compound  symmetry  case  measured  method  remark  result
Lu2ZrN2  Immm  -  -  r2SCAN  -  bulk modulus 150 GPa
1T-manganese(IV) oxide  -  -  MnO2 (phase not stated): density 5.03 g/cm³ (given as specific gravity)  r2SCAN+U  -  density 4.33 g/cm³; energy above competing phases 54 meV/atom
US₂O₉  No. 2  -  -  DD-r2SCANH with spin-orbit coupling  -  calculated band gap 6.76 eV
V$_2$MnO$_5$  Cmcm  temperature: 300  -  HSE06  without scattering by spins  lattice thermal conductivity in its best direction at 300 K by the Boltzmann equation in HSE06 6.86 W/(m K); mean lattice thermal conductivity with one isotope of each element at 300 K by the Boltzmann equation in HSE06 5.22 W/(m K); lattice thermal conductivity along a at 300 K by the Boltzmann equation in HSE06 6.86 W/(m K); lattice thermal conductivity along b at 300 K by the Boltzmann equation in HSE06 3.58 W/(m K); lattice thermal conductivity along c at 300 K by the Boltzmann equation in HSE06 5.20 W/(m K)
CeBa$_3$Te$_7$  Imm2  -  -  r2SCAN+rVV10  -  density 5.77 g/cm³; energy above competing phases 61 meV/atom; cohesive energy 4.12 eV/atom
ZrCuKTe$_3$  Pnma  -  -  r2SCAN  -  energy of formation -0.96 eV/atom
Ag$_4$Pd$_5$  I4/mmm  (301) surface plane  -  r2SCAN  -  work function 4.90 eV
La$_4$SiO$_2$  Cmcm  -  -  r2SCAN+rVV10  -  bulk modulus 83 GPa
Ca2C  P4/mmm  -  -  phonons alone in r2SCAN, at 300 K  -  mean free path of electrons at 300 K in r2SCAN, with any correction for spin-orbit coupling 8.6 nm; phonon-limited resistivity at 300 K in r2SCAN, with any correction for spin-orbit coupling 28.74 μΩ cm
NiRhBe2  Fm-3m  -  -  phonons alone in PBEsol, at 300 K  -  mean free path of electrons at 300 K 25.7 nm
Bi12SiO20  I23  -  -  r2SCAN+rVV10  -  energy of formation -1.53 eV/atom
SnY$_4$N$_3$  P6$_3$/mmc  -  -  the Boltzmann equation for a metal (on r2SCAN's electron-phonon coupling, with PBEsol's spin-orbit correction)  -  mean free path of electrons at 300 K in r2SCAN, with any correction for spin-orbit coupling 12.0 nm; phonon-limited resistivity at 300 K 28.89 μΩ cm; resistivity at 300 K of a square wire 8 nm wide in r2SCAN, with any correction for spin-orbit coupling 39.4 μΩ cm; Drude lifetime of the electrons at 300 K in r2SCAN, with any correction for spin-orbit coupling 15.5 fs; ratio of the highest to the lowest resistivity by direction in r2SCAN, with any correction for spin-orbit coupling 6.70; phonon-limited resistivity at 300 K along the best direction in r2SCAN, with any correction for spin-orbit coupling 20.70 μΩ cm
iron disilicide  Cmce  -  -  G0W0 from r2SCAN  -  calculated least direct gap by G0W0 with spin-orbit coupling 1.20 eV; calculated excess of the least direct gap over the band gap by G0W0 with spin-orbit coupling 0.01 eV
Ti$_4$SiC$_2$  Cmcm  -  -  r2SCAN  -  volume 13.1 Å³/atom
rubidium difluorophosphate  Pnma  -  -  PBEsol  -  density 2.96 g/cm³; energy above competing phases 9 meV/atom
Ti$_7$HfBa$_8$O$_{24}$  I4mm  (100) surface plane  -  r2SCAN+rVV10  -  surface energy 1.35 J/m2
ZnMg$_2$LaP$_3$  P6$_3$/mmc  -  -  r2SCAN  -  lattice thermal conductivity in its best direction at 300 K by the Boltzmann equation in r2SCAN 10.40 W/(m K)
Y₄MnTe₇  No. 8  -  -  HSE06  -  calculated band gap 0.75 eV
Zn2Te3O8  C2/c  -  formation enthalpy -1722 kJ/mol (powder, 298.15 K, acid-solution calorimetry in 5 N HCl)  r2SCAN+rVV10  -  energy of formation -1.33 eV/atom
SmMn6Sn4Ge2  P6/mmm  -  -  r2SCAN+DMFT at 600 K with a fixed double counting  -  resistivity's change with a tenth of the assumed scattering rate 1 %; paramagnet's power factor at 600 K by DMFT 0.1 μW/(cm K²); paramagnet's electronic thermal conductivity at 600 K by DMFT 6.4 W/(m K)
ZnAg$_2$SiTe$_4$  I$\bar{4}$  -  -  HSE06  -  calculated band gap 1.56 eV
SnIn$_2$ZnO$_6$  R3  -  -  r2SCAN+rVV10  -  net moment 0.00 μB/atom
BiMgCa  I4/mmm  -  -  r2SCAN+rVV10  -  volume 27.9 Å³/atom
Rb$_2$SbB$_3$O$_8$  P2$_1$/c  -  -  r2SCANh  -  static permittivity 6.6